Simulation summary

| Compound | Symmetry | Theory | Calculated VBM–CBM gap [eV] | measured |
|---|---|---|---|---|
| NaBaZrSbO6 | P4/nmm, #129 | r²SCAN | 4.13 | - |
| Bi2Ti2O7 | P212121 | HSE | 3.72 | Bi2Ti2O7 (Fd-3m): band gap 3.0 eV |
| PdSeS | P212121, #19 | HSE | 0.81 | PdSeS (alloy, Pbca): band gap 0.65 eV |
| Zr2TeO6 | P21/c, #14 | DD-RSH-CAM with spin-orbit coupling | 4.93 | - |
| Mn3Hf(SeO3)8 | P-1, #2 | HSE | 3.21 | - |
| calcium cadmium beryllium telluride (CaCd2BeTe4) | I-4, #82 | HSE | 2.37 | - |
| ordered K0.5Na0.5S2 | I-42d, #122 | r2SCAN+rVV10 | 2.27 | - |
| LuZnAsO | P4/nmm, #129 | HSE | 1.66 | - |